Simulation summary

Task: estimate the HSE06 hybrid DFT result for the (110) face of RhSbO4 (space group I4_1md) (thickness t = 11.6 Å).
Answer: calculated smallest valence-to-conduction band gap at the same k-point 2.282 eV

Q: What does DFT-LDA give for the (010) surface of Mg2C3 (space group C2/m) (14.0 Å film)?
A: The calculated smallest valence-to-conduction band gap at the same k-point is 1.824 eV.

Q: What does HSE06 hybrid DFT give for the (100) face of MgBiS2Br (space group C2/m) (thickness t = 12.6 Å)?
A: The calculated smallest valence-to-conduction band gap at the same k-point is 2.141 eV.

Task: estimate the SCAN+rVV10 result for the (001) face of zinc diarsenide (space group P4_32_12) (thickness t = 14.5 Å).
Answer: calculated smallest valence-to-conduction band gap at the same k-point 1.666 eV
As measured, bulk ZnAs2 (P21/c) has a band gap of 1.05 eV (a direct gap, at an unstated temperature, from exciton absorption spectra).

Task: estimate the HSE06 hybrid DFT result for Na2TiTeO6 (space group R-3).
Answer: calculated smallest valence-to-conduction band gap at the same k-point 3.817 eV and harmonic average of the effective mass of holes over crystal directions 2.080 m_0

Task: estimate the HSE06 hybrid DFT result for a (110)-oriented film of BaPdTe (film thickness ~11 Å, plane indexed on the ordered lattice, Sr replacing the outermost Ba atoms).
Answer: calculated smallest valence-to-conduction band gap at the same k-point 1.127 eV

Q: What does HSE06 hybrid DFT give for the (11-20) surface of Mg2SeTe (space group R-3m) (6.0 Å film)?
A: The calculated smallest valence-to-conduction band gap at the same k-point is 0.617 eV.

Q: What does HSE06 hybrid DFT give for MgPb2S3 (space group P-3m1)?
A: The calculated smallest valence-to-conduction band gap at the same k-point is 1.383 eV.

Q: What does HSE06 hybrid DFT give for the (010) surface of Cs3IrF6 (space group C2/m) (9.6 Å film)?
A: The calculated smallest valence-to-conduction band gap at the same k-point is 3.257 eV.

Task: estimate the HSE06 hybrid DFT result for the (110) face of Ge3Si (space group I-42d) (4.0-Å-thick slab passivated with hydrogen).
Answer: calculated smallest valence-to-conduction band gap at the same k-point 2.793 eV and E_surf with the bulk solid and H2 molecules as reference states 0.233 J/m²

Q: What does HSE06 hybrid DFT give for the (010) face of Ba2Se3 (space group P-1) (thickness t = 19.6 Å)?
A: The calculated smallest valence-to-conduction band gap at the same k-point is 2.429 eV.

Task: estimate the HSE06 hybrid DFT result for the (001) face of lithium oxide (space group P4_2/mnm) (thickness t = 18.4 Å).
Answer: calculated smallest valence-to-conduction band gap at the same k-point 4.493 eV

Q: What does r2SCAN meta-GGA give for Li2TlAsI6 (space group R-3)?
A: The calculated smallest valence-to-conduction band gap at the same k-point is 2.196 eV.

Q: What does r2SCAN meta-GGA give for the (010) face of Ga4AlP4Sb (space group Cm) (thickness t = 5.9 Å)?
A: The calculated smallest valence-to-conduction band gap at the same k-point is 0.852 eV.

Task: estimate the HSE06 hybrid DFT result for In2Al2AsSb3 (space group P3m1).
Answer: calculated smallest valence-to-conduction band gap at the same k-point 0.379 eV and harmonic average of the effective mass of holes over crystal directions 0.146 m_0

Task: estimate the HSE12s result for Cu2ZnGeS2Se2 (space group Pmn21).
Answer: calculated smallest valence-to-conduction band gap at the same k-point 1.717 eV
In experiments on Cu2ZnGeS2Se2 (alloy, I-4), the band gap is 1.69 eV (film, external quantum efficiency edge).